Computed values

CdMnS<sub>2</sub> (cadmium manganese sulfide) (No. 160), (11-20) facet, 4.1 Å film; GGA-PBEsol (remark: not the ground state); largest spin moment on one atom: 4.160 μB
AlBP<sub>2</sub>(100) surface (No. 12), 17.6 Å film; GGA-PBEsol; density of states within about 0.2 eV of the Fermi level: 0.156 states/eV per atom
Ga<sub>3</sub>In<sub>9</sub>S<sub>5</sub>Se<sub>6</sub>Te (No. 157); PBE+D3; hole mass (harmonic mean over directions): 0.213 m_e
ZrSn<sub>3</sub>O<sub>8</sub> (zirconium tin oxide) (No. 42); GGA-PBE; density: 2.583 g/cm³; mean distance to the nearest neighbour: 1.943 Å; lattice constant a: 6.349 Å; lattice constant b: 15.21 Å; lattice constant c: 15.31 Å; mean distance from Sn to its 4 nearest neighbours: 1.944 Å
CGeSi<sub>2</sub> (No. 160); GGA-PBE; density of states within about 0.4 eV of the Fermi level: 0.212 states/eV per atom
SnGe<sub>5</sub> (tin germanide) (No. 156), neutral vacant Sn site, 24-atom cell, Ge-rich; RPBE (remark: doubtful: it includes the strain energy of another functional's geometry); formation energy: 1.65 eV
V<sub>4</sub>Fe<sub>4</sub>BiSb<sub>3</sub> (vanadium iron bismuth antimonide) (No. 215); DFT-LDA (remark: doubtful: it includes the strain energy of another functional's geometry); energy of mixing from VFeSb and VFeBi in the F-43m structure: 3.445 meV/atom
In2AlAs3 (I-4m2), (100) surface, 10.5 Å film; GGA-PBEsol; ionization potential: 4.97 eV
TlI (Cmcm); HSE06@PBE; calculated smallest direct gap: 2.527 eV [observed: band gap = 2.79 eV]
CoF<sub>2</sub> (cobalt fluoride) (No. 136), (100) facet, 11.5 Å film; GGA-PBEsol; net magnetic moment: 1.00 μB per atom
stishovite (O<sub>2</sub>Si) (No. 136); r²SCAN; calculated band gap: 6.10 eV [observed: optical gap = 8.75 eV (single crystal, 290 K, optical absorption threshold)]
ordered Ta<sub>0.5</sub>Nb<sub>0.5</sub>C (No. 123), neutral vacant Nb site, 32-atom cell, from the pure elements; MACE-MPA-0 (machine-learned potential); formation energy: 4.04 eV